Computed values

Within HSEsol, the (101) surface of RhAu4 [I4/m] (10.2 Å film) is found to have a theoretical energy gap of 0.00 eV.
Within HISS, the (110) surface of Cu2Pt3 [P4/m] (17.2 Å thick film) is found to have a theoretical energy gap of 0.00 eV.
The (110) surface of Pd2ScY [Fm-3m] (4.8 Å thick film) was studied in HSE06, where its theoretical energy gap equals 0.00 eV.
A sheet of GeP [R3m] (3 layers) was studied in HSE06+D3(BJ), where its theoretical energy gap equals 0.96 eV. Measurements on bulk GeP (C2/m) find a band gap of 0.9 eV.
Within PBEsol, a slab cut parallel to the (100) plane of Al2Cu4Ag (~8 Å thick, indexed on the ordered crystal's axes, outermost Ag replaced by Ir) is found to have a theoretical energy gap of 0.00 eV.
Within HSE06, the (001) surface of SiSn [P4_322] (H-terminated 5.9 Å slab) is found to have a theoretical energy gap of 2.48 eV.
Within HISS, the (001) surface of GaS [Pnnm] (10.9 Å film) is found to have a theoretical energy gap of 2.40 eV. Experimentally, bulk GaS (phase not stated) has a band gap of 2.5 eV (indirect, bulk).
Within HISS, the (10-11) surface of hexagonal SnTi3 (3.4 Å thick film) is found to have a theoretical energy gap of 0.00 eV.